Relaxed structures from a DFT study of Ba on C's site in Si2CN4 (Aea2)

They can include metastable forms and reference structures, such as a clean host or a free molecule. Learned potentials proposed many of the starting structures, and made any amorphous part.

A periodic cell (BaC11N48Si24, charge -2), relaxed in r2SCAN:
84
Lattice="10.9346 0 0 5.4673 -6.963 -7.2743 5.4673 6.963 -7.2743" pbc="T T T"
C 16.4 0.036 -14.319
Ba 10.9 -0.083 -12.599
N 13.78 -1.118 -11.87
C 13.797 0.096 -11.924
N 13.679 1.294 -11.928
N 18.944 1.193 -11.789
C 19.05 -0.011 -11.578
N 19.288 -1.171 -11.364
Si 7.724 -3.996 -9.782
Si 11.436 2.809 -9.752
Si 13.189 -4.174 -9.715
Si 10.464 -2.834 -9.721
Si 15.906 -2.746 -9.7
N 10.848 1.201 -9.653
Si 16.936 2.921 -9.677
Si 14.147 4.102 -9.658
Si 8.762 4.255 -9.741
C 10.905 -0.002 -9.508
N 10.957 -1.206 -9.433
N 16.055 -1.067 -9.437
C 16.375 0.095 -9.445
N 16.678 1.264 -9.404
N 17.187 -3.608 -9.001
N 14.403 -3.219 -8.966
N 8.966 -3.109 -8.953
N 12.963 3.006 -8.981
N 7.519 3.335 -8.967
N 10.269 3.829 -8.981
N 11.678 -3.8 -8.948
N 15.664 3.792 -8.908
N 12.633 0.746 -7.371
Si 6.105 -4.261 -7.343
Si 11.484 -4.122 -7.265
Si 14.261 -2.919 -7.276
Si 8.806 -2.695 -7.298
Si 13.016 2.427 -7.314
Si 7.672 2.964 -7.298
Si 10.447 4.175 -7.3
N 6 -5.851 -7.2
C 13.26 -0.275 -7.184
Si 15.539 3.79 -7.162
N 8.577 -1.024 -7.114
C 8.326 0.154 -7.126
N 8.099 1.337 -7.092
N 10.994 -5.722 -6.995
N 13.855 -1.299 -6.959
N 10.853 5.797 -7.027
N 15.771 -3.215 -6.564
N 11.613 3.165 -6.557
N 13.016 -3.867 -6.521
N 7.567 -3.559 -6.532
N 10.32 -3.076 -6.52
N 14.427 2.673 -6.464
N 6.184 3.282 -6.521
N 8.91 3.902 -6.542
N 14.864 5.128 -6.402
Si 14.292 4.194 -5.065
Si 7.722 -4.036 -4.918
Si 4.971 -2.822 -4.921
Si 6.048 2.83 -4.865
Si 11.507 2.921 -4.856
Si 8.763 4.213 -4.857
Si 13.147 -4.155 -4.825
Si 10.426 -2.725 -4.832
C 5.574 -0.011 -4.659
N 5.367 -1.2 -4.63
N 10.775 -1.093 -4.556
C 10.934 0.106 -4.568
N 5.812 1.169 -4.625
N 11.085 1.301 -4.523
N 13.009 3.323 -4.175
N 6.184 -3.798 -4.145
N 11.637 -3.704 -4.086
N 3.456 -3.16 -4.127
N 8.911 -3.107 -4.083
N 7.569 3.213 -4.109
N 4.824 3.751 -4.093
N 10.284 3.915 -4.126
N 2.702 1.322 -2.385
C 2.831 0.131 -2.319
N 8.14 -1.267 -2.163
N 3.005 -1.068 -2.236
C 8.116 -0.06 -2.203
N 8.047 1.145 -2.219

A periodic cell (BaC11N48Si24), relaxed in r2SCAN with forces of up to 0.30 eV/Å left:
84
Lattice="10.9346 0 0 5.4673 -6.963 -7.2743 5.4673 6.963 -7.2743" pbc="T T T"
Ba 13.181 0.02 -14.338
C 16.392 0.059 -14.346
N 10.89 -0.449 -13.329
C 19.071 -0.02 -11.897
N 18.844 1.162 -11.93
N 19.231 -1.208 -11.783
N 13.777 -1.157 -11.706
N 13.586 1.25 -11.677
C 13.691 0.048 -11.609
Si 7.634 -4.063 -9.756
Si 8.736 4.139 -9.774
Si 13.129 -4.118 -9.701
Si 10.383 -2.797 -9.736
Si 15.872 -2.768 -9.701
Si 11.447 2.837 -9.707
Si 16.928 2.873 -9.714
Si 14.18 4.182 -9.681
N 10.729 -1.162 -9.5
N 16.16 -1.118 -9.469
C 10.882 0.033 -9.494
C 16.39 0.062 -9.466
N 11.033 1.228 -9.418
N 16.607 1.248 -9.408
N 11.61 -3.738 -8.973
N 17.1 -3.704 -8.986
N 8.883 -3.179 -8.965
N 14.346 -3.144 -8.975
N 12.965 3.178 -8.96
N 7.505 3.259 -8.956
N 10.229 3.837 -8.965
N 15.702 3.822 -8.956
Si 5.923 -4.389 -7.322
Si 11.439 -4.066 -7.3
Si 8.688 -2.802 -7.285
Si 14.213 -2.819 -7.289
Si 7.665 2.84 -7.287
Si 13.091 2.815 -7.282
Si 15.849 4.078 -7.262
Si 10.377 4.182 -7.288
N 10.979 -5.699 -7.058
N 8.283 -1.165 -7.063
C 8.236 0.04 -7.093
N 8.2 1.25 -7.068
N 13.843 -1.187 -7.011
C 13.633 -0.002 -7.037
N 13.42 1.187 -6.998
N 10.741 5.827 -7.025
N 5.619 5.611 -6.902
N 12.958 -3.772 -6.557
N 15.718 -3.198 -6.568
N 7.54 -3.825 -6.515
N 10.236 -3.094 -6.541
N 6.12 3.04 -6.545
N 11.568 3.202 -6.545
N 14.311 3.779 -6.541
N 8.826 3.919 -6.528
Si 13.109 -4.161 -4.889
Si 4.937 -2.862 -4.911
Si 10.398 -2.757 -4.858
Si 11.428 2.869 -4.861
Si 14.184 4.168 -4.876
Si 7.679 -4.087 -4.832
Si 5.981 2.767 -4.849
Si 8.702 4.177 -4.813
N 5.279 -1.226 -4.624
N 10.802 -1.14 -4.59
C 5.465 -0.038 -4.596
C 10.901 0.061 -4.617
N 11.001 1.261 -4.576
N 5.642 1.153 -4.495
N 12.954 3.205 -4.155
N 6.155 -3.782 -4.105
N 11.612 -3.743 -4.119
N 3.433 -3.251 -4.142
N 8.883 -3.096 -4.094
N 7.5 3.171 -4.115
N 4.762 3.768 -4.131
N 10.232 3.863 -4.119
C 2.767 0.045 -2.547
N 2.926 -1.149 -2.435
N 2.562 1.224 -2.376
C 8.167 0.026 -2.151
N 8.305 -1.172 -2.101
N 8.008 1.219 -2.138

A periodic cell (BaC11N48Si24, atomic moments summing to 1.2 μB), relaxed in r2SCAN with forces of up to 0.12 eV/Å left:
84
Lattice="10.9346 0 0 5.4673 -6.963 -7.2743 5.4673 6.963 -7.2743" pbc="T T T"
Ba 13.005 -0.151 -14.353
C 16.36 0.076 -14.34
N 10.754 -0.594 -13.138
N 19.158 -1.244 -11.884
C 19.056 -0.043 -11.921
N 18.888 1.15 -11.883
N 13.558 1.239 -11.769
N 13.846 -1.154 -11.712
C 13.726 0.05 -11.653
Si 8.758 4.145 -9.775
Si 7.657 -4.062 -9.73
Si 13.141 -4.129 -9.698
Si 10.404 -2.788 -9.729
Si 15.889 -2.777 -9.683
Si 11.458 2.844 -9.718
Si 16.937 2.873 -9.705
Si 14.184 4.17 -9.697
N 10.778 -1.16 -9.49
C 10.901 0.037 -9.512
N 11.02 1.237 -9.463
N 16.168 -1.121 -9.45
C 16.414 0.057 -9.448
N 16.647 1.242 -9.39
N 11.624 -3.743 -8.967
N 17.117 -3.714 -8.972
N 14.362 -3.162 -8.967
N 8.9 -3.148 -8.963
N 12.977 3.162 -8.966
N 10.246 3.838 -8.962
N 15.704 3.824 -8.964
N 7.51 3.299 -8.947
Si 5.97 -4.381 -7.298
Si 11.461 -4.064 -7.291
Si 8.721 -2.772 -7.284
Si 14.234 -2.836 -7.282
Si 13.091 2.786 -7.29
Si 7.671 2.87 -7.28
Si 15.825 4.141 -7.276
Si 10.39 4.192 -7.285
N 8.325 -1.134 -7.068
C 8.234 0.067 -7.083
N 10.998 -5.688 -7.029
N 13.852 -1.211 -6.997
C 13.596 -0.036 -7.044
N 13.322 1.139 -7.028
N 8.151 1.274 -7.043
N 16.041 5.801 -7.001
N 10.668 5.851 -7.043
N 15.741 -3.199 -6.564
N 7.567 -3.788 -6.527
N 12.986 -3.796 -6.549
N 10.269 -3.073 -6.54
N 6.153 3.178 -6.535
N 11.587 3.227 -6.535
N 14.334 3.686 -6.529
N 8.844 3.921 -6.518
Si 13.132 -4.178 -4.879
Si 7.691 -4.076 -4.854
Si 4.951 -2.841 -4.912
Si 10.423 -2.768 -4.851
Si 5.991 2.813 -4.861
Si 11.445 2.855 -4.856
Si 14.183 4.127 -4.881
Si 8.734 4.17 -4.8
N 5.268 -1.2 -4.619
C 5.465 -0.012 -4.641
C 10.911 0.044 -4.61
N 5.649 1.181 -4.597
N 11.003 1.245 -4.615
N 10.817 -1.156 -4.537
N 6.177 -3.753 -4.11
N 11.63 -3.763 -4.115
N 3.449 -3.247 -4.14
N 8.908 -3.127 -4.101
N 7.511 3.185 -4.108
N 12.971 3.162 -4.136
N 4.762 3.773 -4.116
N 10.258 3.846 -4.101
C 2.815 0.061 -2.498
N 2.958 -1.138 -2.419
N 2.606 1.232 -2.275
N 8.252 -1.191 -2.178
C 8.149 0.01 -2.183
N 8.011 1.207 -2.137

A periodic cell (BaC11N48Si24, charge +2), relaxed in r2SCAN with forces of up to 0.19 eV/Å left:
84
Lattice="10.9346 0 0 5.4673 -6.963 -7.2743 5.4673 6.963 -7.2743" pbc="T T T"
N 21.232 0.031 -14.36
Ba 13.331 -0.012 -14.326
C 16.42 0.057 -14.314
N 19.382 -1.152 -11.866
C 19.129 0.025 -11.914
N 18.878 1.2 -11.909
N 13.784 -1.206 -11.706
N 13.529 1.189 -11.687
C 13.682 -0.007 -11.577
Si 7.665 -4.104 -9.749
Si 13.125 -4.137 -9.676
Si 10.383 -2.793 -9.696
Si 15.888 -2.82 -9.684
Si 11.448 2.825 -9.675
Si 16.923 2.818 -9.711
Si 8.732 4.111 -9.748
Si 14.176 4.178 -9.693
N 10.718 -1.164 -9.435
N 16.351 -1.213 -9.418
C 10.876 0.029 -9.426
C 16.445 -0.009 -9.445
N 11.033 1.224 -9.365
N 16.535 1.198 -9.422
N 17.083 -3.866 -8.953
N 14.356 -3.149 -8.958
N 15.713 3.82 -8.959
N 11.606 -3.748 -8.95
N 8.866 -3.183 -8.936
N 7.503 3.208 -8.944
N 12.975 3.182 -8.948
N 10.233 3.835 -8.95
Si 5.979 -4.283 -7.275
Si 11.462 -4.061 -7.275
Si 8.692 -2.811 -7.261
Si 14.221 -2.798 -7.278
Si 7.658 2.828 -7.269
Si 13.115 2.825 -7.273
Si 15.828 4.116 -7.294
Si 10.386 4.178 -7.274
N 16.324 5.95 -7.189
N 11.085 -5.711 -7
N 8.189 -1.216 -6.976
N 13.993 -1.151 -6.981
C 8.106 -0.008 -7.008
C 13.73 0.027 -7.008
N 8.013 1.201 -6.984
N 13.475 1.208 -6.976
N 10.625 5.85 -7.017
N 7.551 -3.94 -6.514
N 12.965 -3.714 -6.532
N 15.717 -3.29 -6.534
N 10.222 -3.127 -6.523
N 11.602 3.233 -6.534
N 6.156 3.278 -6.51
N 14.337 3.825 -6.535
N 8.841 3.876 -6.514
Si 13.11 -4.13 -4.873
Si 4.942 -2.856 -4.872
Si 11.459 2.85 -4.862
Si 14.202 4.184 -4.853
Si 7.67 -4.131 -4.785
Si 10.393 -2.771 -4.842
Si 5.973 2.806 -4.845
Si 8.72 4.112 -4.792
N 5.32 -1.225 -4.66
C 5.456 -0.026 -4.707
N 5.578 1.176 -4.704
N 10.748 -1.153 -4.556
C 10.926 0.037 -4.619
N 11.111 1.227 -4.612
N 6.144 -3.81 -4.086
N 11.608 -3.754 -4.103
N 3.434 -3.224 -4.123
N 8.875 -3.139 -4.095
N 7.497 3.138 -4.093
N 12.962 3.248 -4.122
N 4.768 3.784 -4.094
N 10.243 3.798 -4.091
C 2.777 0.012 -2.531
N 2.86 -1.183 -2.355
N 2.655 1.204 -2.355
N 8.338 -1.177 -2.112
C 8.176 0.018 -2.138
N 8.012 1.21 -2.088

A periodic cell (BaC11N48Si24, charge +4), relaxed in r2SCAN with forces of up to 0.19 eV/Å left:
84
Lattice="10.9346 0 0 5.4673 -6.963 -7.2743 5.4673 6.963 -7.2743" pbc="T T T"
C 16.402 0.004 -14.286
N 10.959 -0.582 -13.286
N 11.024 0.53 -13.278
N 19.243 -1.191 -11.942
C 13.707 -0.003 -11.889
C 19.115 0.008 -11.907
N 13.571 1.195 -11.923
N 13.794 -1.202 -11.826
N 19.022 1.207 -11.837
Si 15.847 -2.775 -9.757
Si 16.958 2.777 -9.758
Si 7.728 -4.119 -9.73
Si 13.145 -4.119 -9.71
Si 10.438 -2.794 -9.716
Si 11.431 2.799 -9.717
Si 8.728 4.121 -9.707
Si 14.141 4.117 -9.729
N 10.81 -1.194 -9.403
N 16.354 -1.207 -9.397
C 10.931 0.004 -9.436
C 16.404 0.001 -9.436
N 11.051 1.202 -9.398
N 16.453 1.209 -9.393
N 11.632 -3.806 -8.972
N 17.074 -3.832 -8.984
N 8.914 -3.166 -8.97
N 14.376 -3.167 -8.96
N 7.498 3.162 -8.963
N 12.956 3.165 -8.968
N 10.242 3.812 -8.969
N 15.73 3.833 -8.982
Si 11.503 -4.169 -7.292
Si 6.131 -3.59 -7.324
Si 8.826 -2.793 -7.299
Si 14.165 -2.785 -7.295
Si 7.711 2.781 -7.298
Si 13.042 2.792 -7.297
Si 15.744 3.583 -7.324
Si 10.363 4.177 -7.29
C 8.209 -0.023 -7.052
N 11.161 -5.777 -6.984
N 8.307 -1.226 -6.999
N 13.809 -1.172 -7.026
C 13.663 0.019 -7.05
N 8.084 1.171 -7.032
N 13.543 1.22 -7
N 10.707 5.785 -6.983
N 7.572 -3.781 -6.544
N 13.018 -3.799 -6.544
N 10.303 -3.166 -6.544
N 15.707 -3.132 -6.514
N 6.166 3.112 -6.516
N 11.566 3.176 -6.544
N 8.85 3.8 -6.539
N 14.303 3.773 -6.547
Si 13.161 -4.146 -4.87
Si 10.41 -2.845 -4.875
Si 11.467 2.849 -4.874
Si 8.713 4.15 -4.864
Si 14.2 4.164 -4.85
Si 7.678 -4.162 -4.845
Si 4.941 -2.797 -4.799
Si 5.994 2.793 -4.798
C 10.939 0.002 -4.737
N 10.767 -1.187 -4.574
C 5.47 0 -4.568
N 11.108 1.191 -4.569
N 5.386 -1.201 -4.547
N 5.554 1.201 -4.521
N 6.153 -3.813 -4.122
N 11.636 -3.779 -4.127
N 8.893 -3.17 -4.114
N 3.412 -3.148 -4.11
N 7.523 3.15 -4.112
N 12.982 3.182 -4.114
N 4.786 3.815 -4.122
N 10.238 3.778 -4.125
N 2.795 -1.203 -2.154
N 8.376 -1.192 -2.152
C 2.82 0.005 -2.211
C 8.107 -0.009 -2.207
N 2.553 1.188 -2.165
N 8.131 1.199 -2.159
Ba 10.93 0.004 -1.899

A periodic cell (BaC11N48Si24, charge -1, atomic moments summing to 0.6 μB), relaxed in r2SCAN:
84
Lattice="10.9346 0 0 5.4673 -6.963 -7.2743 5.4673 6.963 -7.2743" pbc="T T T"
C 16.398 0.037 -14.317
Ba 10.912 -0.171 -12.45
N 13.666 1.281 -11.953
N 13.773 -1.128 -11.88
C 13.807 0.085 -11.935
N 18.96 1.196 -11.807
C 19.049 -0.008 -11.594
N 19.298 -1.167 -11.38
Si 7.726 -3.992 -9.798
Si 13.184 -4.174 -9.72
Si 10.462 -2.837 -9.724
Si 15.889 -2.725 -9.716
Si 11.438 2.814 -9.745
Si 16.938 2.927 -9.682
Si 14.152 4.114 -9.66
Si 8.761 4.255 -9.745
N 10.856 1.203 -9.627
C 10.908 0.002 -9.466
N 10.955 -1.205 -9.43
N 16.057 -1.06 -9.438
C 16.37 0.105 -9.446
N 16.664 1.275 -9.403
N 11.672 -3.806 -8.955
N 17.174 -3.6 -9.007
N 14.397 -3.21 -8.971
N 8.959 -3.106 -8.96
N 12.97 3.016 -8.986
N 7.522 3.332 -8.972
N 10.271 3.839 -8.989
N 15.672 3.814 -8.913
Si 6.122 -4.132 -7.35
N 12.683 0.765 -7.362
Si 11.479 -4.127 -7.27
Si 14.24 -2.908 -7.286
Si 8.819 -2.695 -7.305
Si 13.018 2.452 -7.316
Si 7.676 2.954 -7.304
Si 10.447 4.18 -7.306
N 6.11 -5.792 -7.161
C 13.298 -0.259 -7.17
Si 15.566 3.834 -7.171
N 8.531 -1.045 -7.088
C 8.302 0.139 -7.113
N 8.088 1.323 -7.091
N 10.979 -5.72 -6.989
N 10.86 5.798 -7.027
N 13.882 -1.291 -6.94
N 15.753 -3.246 -6.566
N 11.608 3.167 -6.563
N 8.912 3.896 -6.55
N 13.013 -3.866 -6.528
N 7.583 -3.601 -6.537
N 10.32 -3.074 -6.524
N 14.413 2.76 -6.455
N 6.189 3.283 -6.528
N 14.927 5.184 -6.393
Si 14.296 4.194 -5.095
Si 7.731 -4.041 -4.898
Si 4.967 -2.828 -4.913
Si 6.044 2.826 -4.874
Si 11.505 2.919 -4.863
Si 8.762 4.197 -4.867
Si 13.142 -4.151 -4.829
Si 10.431 -2.72 -4.837
N 5.385 -1.211 -4.671
C 5.571 -0.017 -4.68
N 10.783 -1.091 -4.557
C 10.937 0.108 -4.57
N 5.786 1.167 -4.632
N 11.082 1.303 -4.519
N 13.007 3.331 -4.182
N 6.182 -3.816 -4.15
N 11.635 -3.705 -4.092
N 3.454 -3.158 -4.133
N 8.912 -3.104 -4.087
N 7.566 3.204 -4.116
N 4.831 3.77 -4.104
N 10.282 3.915 -4.132
N 2.67 1.325 -2.359
C 2.819 0.133 -2.317
N 8.139 -1.259 -2.162
N 2.999 -1.064 -2.245
C 8.119 -0.054 -2.2
N 8.069 1.154 -2.199

A periodic cell (BaC11N48Si24, charge +1, atomic moments summing to 0.6 μB), relaxed in r2SCAN with forces of up to 0.18 eV/Å left:
84
Lattice="10.9346 0 0 5.4673 -6.963 -7.2743 5.4673 6.963 -7.2743" pbc="T T T"
C 16.415 -0.021 -14.303
N 10.764 0.215 -13.439
C 13.681 -0.033 -11.878
C 19.127 -0.004 -11.859
N 13.508 1.16 -11.857
N 19.024 1.196 -11.875
N 13.873 -1.222 -11.838
N 19.21 -1.205 -11.769
Si 7.699 -4.147 -9.699
Si 13.125 -4.136 -9.702
Si 15.889 -2.867 -9.689
Si 10.405 -2.814 -9.689
Si 11.467 2.787 -9.694
Si 16.917 2.781 -9.689
Si 8.743 4.085 -9.692
Si 14.184 4.084 -9.713
N 16.37 -1.266 -9.409
N 10.803 -1.214 -9.363
C 16.438 -0.056 -9.447
C 10.938 -0.019 -9.43
N 11.073 1.178 -9.418
N 16.511 1.152 -9.427
N 17.065 -3.96 -8.95
N 11.611 -3.819 -8.953
N 15.724 3.834 -8.981
N 8.878 -3.17 -8.942
N 14.366 -3.2 -8.944
N 12.987 3.141 -8.946
N 7.502 3.156 -8.941
N 10.256 3.772 -8.948
Si 11.489 -4.169 -7.274
Si 8.735 -2.832 -7.261
Si 14.21 -2.803 -7.272
Si 7.64 2.8 -7.255
Si 13.171 2.838 -7.258
Si 10.395 4.125 -7.27
Si 5.99 -4.168 -7.225
Si 15.911 4.335 -7.239
N 11.19 -5.804 -6.995
N 13.881 -1.169 -7.034
C 8.173 -0.027 -7.011
C 13.703 0.024 -7.03
N 7.95 1.157 -7.002
N 13.523 1.214 -6.959
N 10.702 5.763 -7.014
N 5.386 -5.785 -6.919
N 8.394 -1.212 -6.949
N 7.523 -3.826 -6.526
N 12.99 -3.762 -6.52
N 10.249 -3.228 -6.533
N 15.732 -3.151 -6.518
N 6.136 3.199 -6.518
N 11.637 3.185 -6.528
N 8.891 3.738 -6.516
N 14.358 3.847 -6.521
Si 13.156 -4.155 -4.851
Si 10.407 -2.891 -4.866
Si 5.972 2.831 -4.852
Si 11.483 2.819 -4.868
Si 7.667 -4.185 -4.847
Si 4.954 -2.806 -4.833
C 10.95 -0.038 -4.777
Si 8.733 4.113 -4.843
Si 14.193 4.17 -4.842
N 11.115 1.153 -4.659
N 5.343 -1.189 -4.55
N 10.789 -1.231 -4.633
C 5.457 0.013 -4.589
N 5.569 1.212 -4.551
N 6.158 -3.805 -4.096
N 11.632 -3.816 -4.094
N 3.426 -3.167 -4.099
N 8.89 -3.208 -4.113
N 12.987 3.149 -4.095
N 7.502 3.159 -4.099
N 10.246 3.722 -4.085
N 4.774 3.814 -4.09
N 8.311 -1.222 -2.211
C 2.893 -0.015 -2.209
C 8.083 -0.033 -2.236
N 2.674 1.174 -2.186
N 8.065 1.174 -2.183
N 2.876 -1.223 -2.141
Ba 10.97 -0.181 -1.846

A periodic cell (BaC11N48Si24, charge +3, atomic moments summing to 0.6 μB), relaxed in r2SCAN with forces of up to 0.15 eV/Å left:
84
Lattice="10.9346 0 0 5.4673 -6.963 -7.2743 5.4673 6.963 -7.2743" pbc="T T T"
C 16.396 0.005 -14.286
N 10.925 0.075 -13.723
N 19.238 -1.202 -11.948
C 19.115 -0.004 -11.913
N 13.826 -1.202 -11.801
C 13.694 -0.004 -11.84
N 13.56 1.194 -11.823
N 18.991 1.192 -11.833
Si 7.714 -4.127 -9.699
Si 13.123 -4.125 -9.695
Si 10.41 -2.788 -9.691
Si 15.885 -2.844 -9.692
Si 16.964 2.737 -9.741
Si 11.428 2.807 -9.706
Si 8.736 4.115 -9.714
Si 14.143 4.104 -9.714
N 16.386 -1.256 -9.389
N 10.798 -1.186 -9.403
C 16.441 -0.05 -9.419
C 10.915 0.012 -9.435
N 11.033 1.211 -9.39
N 16.495 1.162 -9.374
N 11.613 -3.796 -8.957
N 7.505 3.163 -8.954
N 12.955 3.154 -8.954
N 10.239 3.816 -8.953
N 15.726 3.785 -8.965
N 17.069 -3.94 -8.949
N 14.369 -3.196 -8.948
N 8.881 -3.139 -8.948
Si 11.475 -4.156 -7.279
Si 8.751 -2.804 -7.266
Si 14.197 -2.815 -7.276
Si 7.713 2.788 -7.281
Si 13.048 2.772 -7.288
Si 15.75 3.593 -7.304
Si 10.376 4.172 -7.275
Si 6.036 -4.079 -7.224
N 11.119 -5.77 -6.991
N 13.853 -1.192 -7.006
C 8.19 -0.018 -7.007
C 13.68 -0.004 -7.041
N 8.052 1.179 -7.001
N 13.529 1.195 -7.007
N 10.74 5.778 -6.98
N 8.323 -1.213 -6.936
N 5.706 -5.741 -6.52
N 7.549 -3.812 -6.525
N 12.994 -3.793 -6.536
N 10.261 -3.18 -6.538
N 15.714 -3.189 -6.523
N 6.17 3.143 -6.498
N 11.583 3.179 -6.528
N 14.31 3.739 -6.521
N 8.863 3.804 -6.522
Si 13.15 -4.159 -4.865
Si 10.401 -2.86 -4.874
Si 11.463 2.838 -4.861
Si 7.675 -4.169 -4.835
Si 4.941 -2.813 -4.837
C 10.951 -0.019 -4.782
Si 5.994 2.804 -4.782
Si 8.73 4.152 -4.838
Si 14.192 4.154 -4.828
N 5.324 -1.193 -4.599
N 10.799 -1.209 -4.602
C 5.447 0.003 -4.612
N 5.56 1.204 -4.559
N 11.111 1.171 -4.632
N 6.159 -3.786 -4.098
N 11.624 -3.802 -4.111
N 3.417 -3.173 -4.111
N 8.89 -3.173 -4.099
N 7.521 3.162 -4.096
N 12.976 3.166 -4.094
N 4.779 3.814 -4.099
N 10.243 3.755 -4.085
N 2.822 -1.204 -2.165
C 2.889 0.006 -2.213
C 8.087 -0.027 -2.19
N 2.674 1.195 -2.166
N 8.061 1.178 -2.158
N 8.379 -1.206 -2.13
Ba 10.978 -0.042 -1.925

A periodic cell (BaC11N48Si24, charge -2), relaxed in r2SCAN with forces of up to 0.33 eV/Å left:
84
Lattice="10.9346 0 0 5.4673 -6.963 -7.2743 5.4673 6.963 -7.2743" pbc="T T T"
C 16.406 -0.003 -14.34
N 13.904 -1.148 -11.789
N 18.921 1.151 -11.784
C 13.701 0.046 -11.67
C 19.112 -0.046 -11.665
N 19.286 -1.221 -11.48
N 13.519 1.22 -11.487
Si 7.767 -3.99 -9.771
Si 10.489 -2.814 -9.786
Si 11.388 2.812 -9.789
Si 14.106 3.991 -9.773
Si 13.178 -4.201 -9.726
Si 15.906 -2.831 -9.688
N 11.051 -1.207 -9.658
C 10.939 -0.001 -9.681
N 10.827 1.204 -9.664
Si 16.902 2.834 -9.686
Si 8.698 4.201 -9.724
N 16.187 -1.185 -9.384
C 16.402 0.002 -9.415
N 16.618 1.189 -9.373
N 11.67 -3.821 -8.969
N 14.401 -3.269 -8.953
N 8.985 -3.064 -8.966
N 12.891 3.062 -8.968
N 7.473 3.27 -8.952
N 10.205 3.814 -8.969
N 15.64 3.768 -8.95
N 17.169 -3.761 -8.949
N 9.163 -0.812 -7.393
N 12.715 0.811 -7.402
Si 11.474 -4.161 -7.288
Si 14.201 -2.922 -7.278
Si 8.919 -2.5 -7.326
Si 12.959 2.497 -7.328
Si 7.671 2.922 -7.278
Si 10.403 4.154 -7.288
Si 6.283 -3.793 -7.192
C 13.224 -0.263 -7.21
C 8.647 0.26 -7.209
Si 15.589 3.795 -7.192
N 10.955 -5.76 -7.039
N 13.685 -1.351 -6.974
N 8.176 1.345 -6.981
N 10.922 5.753 -7.044
N 13.02 -3.955 -6.537
N 10.337 -3.122 -6.534
N 15.717 -3.128 -6.547
N 7.554 -2.911 -6.459
N 14.324 2.904 -6.459
N 6.156 3.133 -6.545
N 11.541 3.117 -6.534
N 8.858 3.948 -6.538
N 6.676 -5.222 -6.394
N 15.187 5.221 -6.395
Si 7.501 -4.268 -5.097
Si 14.371 4.268 -5.095
Si 4.876 -2.779 -4.865
Si 6.064 2.784 -4.864
Si 13.111 -4.212 -4.828
Si 10.35 -2.848 -4.833
Si 11.527 2.843 -4.833
Si 8.768 4.212 -4.83
N 5.039 -1.12 -4.566
C 5.471 0.003 -4.598
N 10.701 -1.19 -4.494
C 10.938 -0.002 -4.545
N 5.902 1.127 -4.55
N 11.174 1.186 -4.492
N 8.858 -3.297 -4.152
N 13.018 3.294 -4.151
N 11.598 -3.795 -4.091
N 6.128 -3.655 -4.119
N 3.363 -3.176 -4.112
N 7.578 3.182 -4.112
N 4.813 3.662 -4.118
N 10.279 3.791 -4.092
N 8.22 -1.295 -2.288
C 8.136 -0.095 -2.277
C 2.802 0.095 -2.27
N 2.707 1.294 -2.286
N 2.812 -1.12 -2.151
N 8.138 1.121 -2.159
Ba 10.919 0.009 -0.463

A periodic cell (BaC11N48Si24, charge +1, atomic moments summing to 0.6 μB), relaxed in r2SCAN with forces of up to 0.33 eV/Å left:
84
Lattice="10.9346 0 0 5.4673 -6.963 -7.2743 5.4673 6.963 -7.2743" pbc="T T T"
C 16.531 -0.039 -14.362
C 21.696 -0.01 -14.332
Ba 13.628 -0.184 -13.967
N 19.362 -1.202 -11.862
C 19.121 -0.022 -11.877
N 18.883 1.159 -11.844
N 13.763 1.202 -11.747
N 13.841 0.246 -10.987
Si 7.651 -4.142 -9.723
Si 13.16 -4.134 -9.702
Si 10.403 -2.848 -9.696
Si 15.876 -2.796 -9.694
Si 11.47 2.778 -9.696
Si 16.918 2.804 -9.701
Si 8.733 4.074 -9.717
Si 14.187 4.157 -9.683
C 10.92 -0.031 -9.451
N 10.726 -1.219 -9.412
C 16.407 -0.006 -9.432
N 11.094 1.162 -9.428
N 16.512 1.195 -9.443
N 16.322 -1.206 -9.348
N 10.249 3.757 -8.963
N 11.631 -3.801 -8.947
N 17.084 -3.812 -8.945
N 8.888 -3.241 -8.938
N 14.362 -3.154 -8.939
N 7.507 3.147 -8.944
N 12.98 3.159 -8.947
N 15.712 3.791 -8.948
Si 5.966 -4.145 -7.275
Si 11.478 -4.139 -7.279
Si 8.712 -2.867 -7.267
Si 14.197 -2.816 -7.264
Si 7.692 2.777 -7.265
Si 13.137 2.787 -7.271
Si 10.42 4.08 -7.288
Si 15.859 4.087 -7.269
N 10.832 5.736 -7.061
N 5.515 -5.785 -7.031
N 11.082 -5.795 -7.034
N 8.235 -1.268 -6.976
C 8.166 -0.058 -7.017
C 13.667 -0.019 -7.008
N 8.089 1.148 -7
N 13.529 1.177 -6.998
N 5.313 5.744 -6.993
N 13.803 -1.214 -6.939
N 8.881 3.829 -6.554
N 7.533 -3.953 -6.521
N 12.988 -3.815 -6.526
N 10.236 -3.204 -6.52
N 15.725 -3.166 -6.516
N 11.618 3.139 -6.521
N 6.171 3.159 -6.519
N 14.349 3.766 -6.523
Si 7.675 -4.158 -4.796
Si 13.112 -4.171 -4.849
Si 4.931 -2.832 -4.834
Si 10.393 -2.803 -4.847
Si 6.033 2.797 -4.83
Si 11.434 2.836 -4.833
Si 14.21 4.127 -4.846
Si 8.693 4.329 -4.811
N 10.725 -1.171 -4.613
C 5.495 -0.028 -4.587
C 10.896 0.023 -4.608
N 5.711 1.157 -4.579
N 5.276 -1.214 -4.525
N 11.072 1.213 -4.536
N 6.145 -3.82 -4.098
N 11.61 -3.766 -4.096
N 3.418 -3.232 -4.108
N 8.871 -3.147 -4.094
N 7.536 3.187 -4.094
N 12.968 3.189 -4.108
N 4.782 3.741 -4.096
N 10.242 3.833 -4.095
C 2.718 -0.037 -2.366
N 2.88 -1.228 -2.218
C 8.21 0.01 -2.169
N 2.55 1.154 -2.249
N 8.327 -1.192 -2.125
N 8.094 1.209 -2.133
